First-principles data

compound & space group & case & method & remark & result & expt. \\
\hline
Ta$_{2}$MoO$_{8}$ & Cmm2 & at p = 5 GPa & optB88-vdW & - & electron band mass 0.60 mₑ & - \\
CrPt$_{7}$ & I4/mmm & - & OFR2 & - & magnetization M 0.34 Bohr magnetons per atom & - \\
Co$_{2}$SbPO$_{6}$ & Cmcm & - & DFT-r2SCAN & not the ground state & volume 12.2 Å³/atom & - \\
Ti8P2Sb5As & Fmm2 & - & mBEEF & - & density of electronic states g(E) within roughly 0.4 eV on either side of the Fermi level 0.698 states/eV per atom & - \\
ordered FeMn$_{2}$In$_{0.75}$Ga$_{0.25}$ & Pm$\bar{3}$m & - & DFT-r2SCAN & - & formation energy per atom 0.04 eV/atom & - \\
FePt3Ni2 & Cmmm & - & DFT-PBEsol & without LO-TO splitting & ω$_{max}$(Γ) 239 cm-1 & - \\
K$_{2}$TeAt$_{6}$ & I4/m & - & DFT-r2SCAN & - & formation energy per atom -0.99 eV/atom & - \\
B7NP6 & I-4m2 & -1.5% biaxial strain in the (001) plane & DFT-r2SCAN & - & lattice parameter a 3.083 Å; lattice constant c 31.03 Å; theoretical density 3.102 g cm⁻³; average distance from each atom to its closest neighbor 1.888 Å; shortest B–neighbor distance in the first coordination shell 1.763 Å; distance from boron to the furthest atom in its first coordination sphere 1.927 Å & - \\
HfZr$_{2}$Pd$_{4}$Ge$_{2}$Si$_{2}$ & Immm & - & DFT-r2SCAN & - & Debye temperature from elastic wave velocities 394.9 K & - \\
Zr$_{4}$N$_{3}$ & Cmmm & biaxially strained by +2.4% in the (001) plane & DFT-PBEsol & - & density of electronic states g(E) within roughly 0.2 eV on either side of the Fermi level 0.435 states/eV per atom; strain energy per atom 19.19 meV atom⁻¹; average in-plane stress (tensile positive) 9.279 GPa & - \\
Au2ScInS4 & P2221 & - & DFT-PBEsol & doubtful: it relaxed to a cell whose proportions differ from the given one's by over 8% & orientationally averaged effective hole mass (harmonic average) 0.930 mₑ & - \\
Pt$_{4}$B & R$\bar{3}$m & - & DFT-PBEsol & - & formation energy per atom -0.13 eV/atom & - \\
VNiGe & P4/nmm & - & RPA@r2SCAN & - & formation energy per atom -0.31 eV/atom & - \\
Cs2SeS2 & Cmc21 & - & SevenNet-0 (machine-learned potential) & - & modulus of rigidity (Hill average) 3.86 GPa; Young's modulus (Voigt–Reuss–Hill average) 10.17 GPa; Voigt-Reuss-Hill Poisson ratio ν$_{VRH}$ 0.318; longitudinal acoustic velocity (polycrystalline average) 2.011 km/s; v$_{t}$ (polycrystal) 1.039 km/s; Debye temperature from elastic wave velocities 103.0 K & - \\
Hg4Zn2Se5Te & P3m1 & - & PET-OMat-S (machine-learned potential) & - & volume 29.4 Å³/atom & - \\
BaSrCa2Sb2O & I4mm & - & SevenNet-l3i5 (machine-learned potential) & - & C44 15.61 GPa; Voigt-Reuss-Hill Poisson ratio ν$_{VRH}$ 0.296; longitudinal acoustic velocity (polycrystalline average) 3.873 km/s; v$_{t}$ (polycrystal) 2.087 km/s; Debye temperature from elastic wave velocities 224.3 K & - \\
Ba$_{6}$Zn$_{2}$AgIn$_{3}$ & Immm & - & DFT-HSE06 & - & calculated band gap 0.00 eV & - \\
Ca$_{2}$MgAsN & P4/mmm & - & DFT-r2SCAN & - & volume 19.2 Å³/atom & - \\
MgVI$_{4}$ & P2/m & - & r2SCAN+D3(BJ) & - & volume 33.2 Å³/atom & - \\
AsSb & C2/m & - & DFT-PBEsol & - & theoretical density 6.467 g cm⁻³; average distance from each atom to its closest neighbor 2.646 Å; lattice parameter a 7.440 Å; cell parameter along the b axis 4.053 Å; lattice constant c 7.043 Å; ∠(a, c) of the conventional cell 108.0 ° & AsSb (hexagonal, R-3m): density 6 g/cm³ (298 K) \\
MgSn$_{2}$As$_{2}$ & R$\bar{3}$m & - & OFR2 & - & formation energy per atom -0.25 eV/atom & - \\
PbH$_{2}$S$_{2}$ & P$\bar{3}$m1 & - & DFT (LDA) & - & bulk modulus B$_{0}$ 23 GPa & - \\
Cu$_{4}$P$_{6}$N$_{12}$O & I$\bar{4}$3m & - & DFT-PBEsol & - & density of electronic states g(E) within roughly 0.4 eV on either side of the Fermi level 0.519 states/eV per atom; near-E$_{F}$ spin polarization -31.24 %; maximum local spin moment 0.507 μ_B & - \\
Co$_{2}$LiSi & Fm$\bar{3}$m & - & DFT-PBEsol & - & bulk modulus B$_{0}$ 190 GPa & - \\
C$_{14}$H$_{8}$Fe$_{2}$N$_{6}$O$_{4}$S$_{4}$ & P$\bar{1}$ & at p = 2 GPa & HSE06+D3 & - & lattice parameter a 7.639 Å; cell parameter along the b axis 8.154 Å; lattice constant c 8.466 Å; theoretical density 2.122 g cm⁻³; average distance from each atom to its closest neighbor 1.258 Å; shortest Fe–neighbor distance in the first coordination shell 1.739 Å & C14H8Fe2N6O4S4 (P-1): a = 7.395, b = 8.274, c = 9.153 Å (single crystal, 273 K, single-crystal X-ray diffraction, on the paper's own axes) \\
Sn$_{2}$TiO$_{4}$ & P4$_{2}$/mbc & biaxially strained by +3% in the (001) plane & PET-OMat-S (machine-learned potential) & - & volume 16.7 Å³/atom & - \\
C$_{2}$H$_{12}$F$_{6}$N$_{6}$Ti & C2/m & biaxially strained by +2.4% in the (001) plane & SevenNet-0+D3(BJ) (machine-learned potential) & - & strain energy per atom 2.346 meV atom⁻¹; average in-plane stress (tensile positive) 1.485 GPa & - \\
InAl$_{5}$P$_{3}$Sb$_{3}$ & P3m1 & biaxially strained by +0.8% in the (0001) plane & PET-OMat-S (machine-learned potential) & - & strain energy per atom 1.162 meV atom⁻¹; average in-plane stress (tensile positive) 0.884 GPa & - \\
IrCuO$_{4}$ & Cmmm & - & DFT-PBEsol & doubtful & modulus of rigidity (Hill average) 52.33 GPa; Young's modulus (Voigt–Reuss–Hill average) 143.4 GPa; Voigt-Reuss-Hill Poisson ratio ν$_{VRH}$ 0.370; longitudinal acoustic velocity (polycrystalline average) 5.422 km/s; v$_{t}$ (polycrystal) 2.461 km/s; Debye temperature from elastic wave velocities 380.4 K & - \\
SrInB$_{2}$O$_{6}$ & R$\bar{3}$ & - & r2SCAN-L & - & density of electronic states g(E) within roughly 0.2 eV on either side of the Fermi level 0.600 states/eV per atom & - \\
CrPt$_{6}$Sn & P4/mmm & using the CrRh$_{6}$Sn cell parameters & DFT-PBEsol & - & magnetization M 0.35 Bohr magnetons per atom & - \\
Ru$_{3}$Ni$_{7}$ & C2/m & - & DFT-r2SCAN & - & magnetization M 0.97 Bohr magnetons per atom & - \\